| crystal | symmetry | case | method | remark | result | experiment |
|---|---|---|---|---|---|---|
| B2 Mn1 O6 V1 | R$\bar{3}$, rhombohedral | - | MACE-MPA-0 (machine-learned potential) | - | Voigt–Reuss–Hill shear modulus 57.28 GPa; Young's modulus E in the Hill approximation 150.6 GPa; second-order elastic constant C$_{11}$ 276.3 GPa; second-order elastic constant C$_{12}$ 118.2 GPa; second-order elastic constant C$_{13}$ 75.39 GPa; second-order elastic constant C$_{33}$ 172.9 GPa | - |
| YSc2N3 | P21/m | - | r²SCAN | - | formation energy from the elements -2.07 eV/atom | - |
| ordered Ta$_{0.5}$Nb$_{0.5}$N | Imm2, orthorhombic | +2% [001] uniaxial strain | GGA-PBE | - | longest Nb–X distance (X = first-shell neighbor) 2.256 Å; mean transverse strain ε$_{trans}$ -0.401 % | - |
| ordered Mg$_{0.5}$Hg$_{0.5}$Se | R3m, rhombohedral | - | PET-MAD-S 1.6 (machine-learned potential) | - | formation energy from the elements -0.85 eV/atom | - |
| tetragonal BiOCl | P4/nmm | at 2 GPa | LDA | - | volume per atom 17.2 Å3/atom | BiOCl (P4/nmm) at ambient pressure: volume = 18.52 Å³/atom (diffraction) |
| Be2 Mn1 | P6$_{3}$/mmc, hexagonal | biaxially strained by +1.6% in the (0001) plane | PET-MAD-S 1.6 (machine-learned potential) | - | ΔE vs. the undeformed cell 4.992 meV per atom; average of the two in-plane principal stresses (tension taken as positive) 5.912 GPa | - |
| VO2 | I4/m | - | SevenNet-0 (machine-learned potential) | doubtful: it relaxed to a cell whose proportions differ from the given one's by over 8% | volume per atom 12.6 Å3/atom | VO2 (P21/c): volume = 9.84 Å³/atom (diffraction) |
| W4S5Se3 | Pm | +3% biaxial strain in the (001) plane | GFN1-xTB (tight binding) | doubtful: it relaxed to a cell whose proportions differ from the given one's by over 8% | m$_{e}$* 0.58 m0 | - |